At the HISS level, InV₃O₆ (R3) (remark: doubtful) shows a theoretical band gap of 3.36 eV.
According to PBEsol+DMFT, InPdO₂ (R-3m) has a theoretical band gap of 0.00 eV.
According to r²SCAN, cubic perovskite HgCsF₃ (Pm-3m) ((111) biaxial strain, ε = -2.4%) (remark: doubtful) has a theoretical band gap of 1.16 eV.
At the GGA-PBEsol level, Pb₂Sn₂SSe₂Te (Pmm2) shows a theoretical band gap of 0.00 eV.
According to PBEsol+D3, InPS₃Se (P1) (uniaxial [001] strain of -1.5%) has a theoretical band gap of 2.03 eV.
At the RS-DDH level, PbFCl-type LaSeF (P4/nmm) shows a theoretical band gap of 2.25 eV. Experimentally, it has a band gap of 2.3 eV (powder, diffuse reflectance).
At the HSE06+D3(BJ) level, Nb2CSe2 (R-3m) shows a theoretical band gap of 0.00 eV.
According to r²SCAN, Cr₂Ta₃ (I4/mmm) (with the lattice vectors of Ta₃Mo₂) has a theoretical band gap of 0.00 eV.
According to HSE, Au2ZnSiSe2S2 (C2) (on the lattice of Ag2ZnSiSe2S2) (remark: doubtful: this method may have relaxed the cell to another structure than the given one) has a theoretical band gap of 1.96 eV.
According to LDA, Rh₂Ti (P2/m) has a theoretical band gap of 0.00 eV.
According to HSE, In₃Sc₂YN₆ (P-3m1) has a theoretical band gap of 1.73 eV.
According to DD-r2SCANH, Ga₂BN₂P (Imm2) has a theoretical band gap of 2.38 eV.